Computed values

ordered AlP0.5As0.25Sb0.25 (space group Amm2) (-1.5% biaxial strain in the (001) plane) was studied in DFT-PBEsol, where its volume equals 22.7 Å³ per atom.

Within DFT-HSE06, Ge2NiRuSr (space group F222) is found to have a volume of 18.4 Å³ per atom.

HfNbRuZn (space group I4/mmm) was studied in HISS, where its volume equals 16.5 Å³ per atom.

Within PET-OMat-S+D3(BJ) (machine-learned potential), ordered Cd0.125Hg0.375Zn0.5S (space group P3m1) is found to have a volume of 22.4 Å³ per atom.

Within DFT-PBEsol, GeTe2Y3 (space group P-3m1) is found to have a volume of 27.1 Å³ per atom.

ordered Ga1.5Al0.5NAs (space group Cm) was studied in PET-OMat-S (machine-learned potential), where its volume equals 17.0 Å³ per atom.

Within DFT (LDA), indium tantalate (space group Cmmm) is found to have a volume of 12.0 Å³ per atom. Measurements on InTaO4 (P2/c) find a volume of 11.98 Å³/atom (diffraction).

Within DFT-r2SCAN, beryllium telluride (space group F-43m) is found to have a volume of 22.7 Å³ per atom.